DFT results

compound; symmetry; system; method; result; experiment
Ga6TaNb; #12; -; DFT (PBEsol); average nearest-neighbor distance at the 12-coordinate Ta site 2.813 angstrom; -
Si7Ge3Sn4; #44; +1.5% [010] uniaxial strain; DFT (r2SCAN); "longest Ge bond length in the first coordination shell 2.605 angstrom; avg. transverse strain ε_T -0.345 %"; -
VMo2TiTe8; #6; biaxially strained by -2.4% in the (001) plane; PBE+D3(BJ); "electronic density of states near the Fermi level (within about 0.4 eV) 0.518 states/eV per atom; energy relative to the unstrained structure 14.07 meV per atom; direction-averaged in-plane stress σ_ip (positive for tension) -3.338 GPa"; -
TiNb2MoN4; P-3m1; -1.5% biaxial strain in the (0001) plane; DFT (PBEsol); "unit cell dimension a 2.853 angstrom; unit-cell parameter c 11.27 angstrom; ρ_calc 8.059 g cm⁻³; mean NN distance 2.161 angstrom; distance from niobium to the closest atom in its first coordination shell 2.179 angstrom; longest Nb bond length in the first coordination shell 2.181 angstrom"; -
BiRbLi2I6; #225; -; DFT (PBEsol); ΔH_f -0.8 eV/atom; -
InGa2PBi2; #119; -; DFT (PBE); bulk elastic modulus 41 GPa; -
In8CdAu; #21; -; DFT (PBEsol); electronic density of states near the Fermi level (within about 0.2 eV) 0.446 states/eV per atom; -
cubic perovskite BZO; -; +2.4% [001] uniaxial strain; LAK; calculated band gap E_g 3.8 eV; unstrained BaZrO3 (perovskite, Pm-3m): band gap 5.0 eV (powder, optical spectroscopy)